Calculated properties

Within r²SCAN+rVV10 shifted to the HSE06 gap, GaZrBr7 (Pc, no. 7) is found to have a long-wavelength limit of the optical refractive index n_∞ of 1.90, an electronic part of the relative permittivity (ε_el) of 3.60, a real refractive index (589 nm) of 1.96, a long-wavelength refractive-index anisotropy of 0.051, a birefringence Δn at 589 nm of 0.067 and an Abbe number (ν_d) of 18.
Within r²SCAN+rVV10, C16H16 (P21/c, no. 14) is found to have a conduction-band effective mass of 2.00 m_0.
Within r²SCAN+rVV10, Rb2PbI2Br2 (I4/mmm, no. 139) is found to have a magnitude of the Br quadrupole coupling constant of 130 MHz and a highest Br NQR frequency of 66.4 MHz.
Within HSE, NpHIBr (R3m) is found to have a theoretical minimum direct band gap of 3.28 eV.
La6IrAu2 (P21/c, no. 14) was studied in r²SCAN, where its formation energy equals -0.62 eV atom⁻¹.
Within r²SCAN, Ir6Zn5Ga (Immm) is found to have a 4p-projected electron count per Ga site in the occupied bands of 2.5 and a Ga 4p-band center vs. E_F (occupied states) of -4.48 eV.
LaMgRhIn3 (Pmma, no. 51) was studied in r²SCAN, where its colour parameter L* equals 81, its colour parameter a* equals 0.00, its CIELAB b* equals 7 and its chroma C* equals 7.
Within r²SCAN, Pd7As2Te (I4/mmm) is found to have an EFG V_zz (As) of 2.18 ×10²¹ V/m², an As-site field-gradient asymmetry parameter of 0.00, a magnitude of the As quadrupole coupling constant of 16.4 MHz, a highest As NQR frequency of 8.21 MHz, an EFG V_zz (Te) of 8.48 ×10²¹ V/m² and a Te-site field-gradient asymmetry parameter of 0.00.
Within r²SCAN, CaTi2Al20 (Fd-3m, no. 227) is found to have an elastic shear modulus of 58.4 GPa, an elastic modulus (E) of 144 GPa, a Poisson coefficient of 0.23, a ρ_calc of 2.88 g/cc, a B of 90.3 GPa and a universal elastic anisotropy index of 0.34.
La2YCo2 (C2/c) was studied in r²SCAN, where its D(E_F) equals 0.68 per eV per atom.
Within r²SCAN+rVV10, C24H28I2N4Pd (P-1, no. 2) is found to have an average Bader charge of N of -1.35 e, an average Bader charge of H of 0.05 e, an average Bader charge of Pd of 0.36 e, an average Bader charge of C of 0.18 e and an average Bader charge of I of -0.41 e.
Ca2Y3Si3O13 (P63/m, no. 176) was studied in r²SCAN, where its distance between the nearest silicon and oxygen atoms equals 1.61 angstrom, its distance between the nearest yttrium and oxygen atoms equals 2.25 angstrom and its distance between the nearest calcium and oxygen atoms equals 2.38 angstrom.
Rb2CrCl4 (I4/mmm, no. 139) was studied in r²SCAN+U+rVV10, where its EFG V_zz (Rb) equals -0.88 ×10²¹ V/m², its Rb-site field-gradient asymmetry parameter equals 0.00, its magnitude of the Rb quadrupole coupling constant equals 2.83 MHz, its highest Rb NQR frequency equals 1.41 MHz, its EFG V_zz (Cr) equals 4.17 ×10²¹ V/m² and its Cr-site field-gradient asymmetry parameter equals 0.00.
Within r²SCAN, TiAs (P63/mmc, no. 194) is found to have a λ at the reflectance dip of 470 nm and a reflectance at the dip of 43 %.
EuMg2 (P63/mmc, no. 194) was studied in r²SCAN, where its average volume per atom equals 29.2 Å3/atom. Experiment gives EuMg2 (P63/mmc) a volume of 30.59 Å³/atom (diffraction).
Sc2WIr5B2 (P4/mbm, no. 127) was studied in r²SCAN, where its D(E_F) equals 0.51 per eV per atom.